Simulation summary

Task: estimate the r²SCAN+rVV10 result for Zn₂SiTe₄ (I4̄2m, no. 121).
Answer: V/N 29.8 Å^3/atom

Q: What does r2SCAN give for CuAl₅ (Cmcm, no. 63)?
A: The V/N is 15.9 Å^3/atom.

Q: What does r2SCAN give for Y₈InS₄ (I4/m, no. 87)?
A: The V/N is 25.5 Å^3/atom.

Task: estimate the r²SCAN+U+rVV10 result for NiRuF₆ (R3̄, no. 148).
Answer: V/N 11.7 Å^3/atom

Task: estimate the HSE06+D3 result for CsNaTe (P4/nmm, no. 129).
Answer: V/N 37.1 Å^3/atom

Q: What does r2SCAN give for EuGd3S4 (Pmmm)?
A: The V/N is 22.5 Å^3/atom.

Task: estimate the r2SCAN result for K₃AlO₃ (C2/m, no. 12).
Answer: V/N 17.1 Å^3/atom

Q: What does r²SCAN+rVV10 give for lautite (CuAsS) (Pnma)?
A: The V/N is 19.0 Å^3/atom.
When CuAsS (Pnma) is measured, the volume is 19.35 Å³/atom (298 K, diffraction).

Task: estimate the r²SCAN0 result for spinel magnesium orthogermanate.
Answer: V/N 9.8 Å^3/atom
In the lab, it shows a volume of 10.01 Å³/atom (diffraction).

Task: estimate the r2SCAN result for CrVO4-type indium orthophosphate.
Answer: V/N 12.2 Å^3/atom
In the lab, InPO4 (Cmcm) shows a volume of 11.75 Å³/atom (diffraction).

Task: estimate the HSE06 result for LiCuGa₂Te₄ (I4̄, no. 82).
Answer: V/N 28.6 Å^3/atom

Q: What does r2SCAN give for SrMg9Al3 (C2/m)?
A: The V/N is 22.5 Å^3/atom.

Q: What does r2SCAN give for Ba2Pd(AsO4)2 (C2/m)?
A: The V/N is 17.6 Å^3/atom.

Task: estimate the r2SCAN result for CuHg₂InS₄ (I4̄, no. 82).
Answer: V/N 23.5 Å^3/atom

Q: What does r²SCANh give for NaNbO₂ (P6₃/mmc, no. 194)?
A: The V/N is 10.8 Å^3/atom.
In the lab, it shows a volume of 11.01 Å³/atom (diffraction).

Q: What does r²SCAN+rVV10 give for Li₃AgS₂ (Ibam, no. 72)?
A: The V/N is 17.0 Å^3/atom.

Q: What does HSE06+D3 give for YInSe₃ (Cmc2₁, no. 36)?
A: The V/N is 27.9 Å^3/atom.

Q: What does r2SCAN give for NaGaH4 (Cmcm)?
A: The V/N is 13.0 Å^3/atom.
In the lab, it shows a volume of 13.32 Å³/atom (diffraction).

Q: What does HSE06 give for Na₃LaO₃ (Pm3̄m, no. 221)?
A: The V/N is 16.4 Å^3/atom.

Q: What does r²SCAN+rVV10 give for CsAgThS₃ (Cmcm, no. 63)?
A: The V/N is 28.4 Å^3/atom.

Q: What does r²SCAN+rVV10 give for GdIr2Si2 (P4/nmm)?
A: The V/N is 16.6 Å^3/atom.

Task: estimate the r²SCAN+rVV10 result for β-tellurium(VI) oxide.
Answer: V/N 11.3 Å^3/atom
In the lab, TeO3 (R-3c) shows a volume of 11.27 Å³/atom (diffraction).

Task: estimate the r²SCAN+rVV10 result for Ta₅Sb₄ (I4/m, no. 87).
Answer: V/N 20.8 Å^3/atom
In experiments on it, the volume is 20.62 Å³/atom (293 K, diffraction).

Task: estimate the r²SCAN+D4 result for ZrBi (Cmcm).
Answer: V/N 25.2 Å^3/atom
In experiments on it, the volume is 24.80 Å³/atom (293 K, diffraction).

Q: What does r2SCAN give for Sc5Zr4N10 (C2/m)?
A: The V/N is 12.2 Å^3/atom.

Task: estimate the r2SCAN result for Ce5Ga2Ge (I4/mcm).
Answer: V/N 26.9 Å^3/atom

Task: estimate the r²SCAN+rVV10 result for K₃Ta₇O₁₉ (P6₃/m, no. 176).
Answer: V/N 12.3 Å^3/atom

Q: What does r2SCAN give for LaScGe₂O₇ (P2₁/c, no. 14)?
A: The V/N is 13.7 Å^3/atom.

Task: estimate the r2SCAN result for Mo₂RuB₂ (Pnnm, no. 58).
Answer: V/N 11.0 Å^3/atom

Q: What does r2SCAN give for Ba₃Ga₃Si (Imm2, no. 44)?
A: The V/N is 31.9 Å^3/atom.

Q: What does PBEsol give for YNi₄P₂ (P4₂/mnm, no. 136)?
A: The V/N is 12.5 Å^3/atom.

Q: What does r²SCAN+rVV10 give for MgCd₄Te₅ (I4̄m2, no. 119)?
A: The V/N is 34.4 Å^3/atom.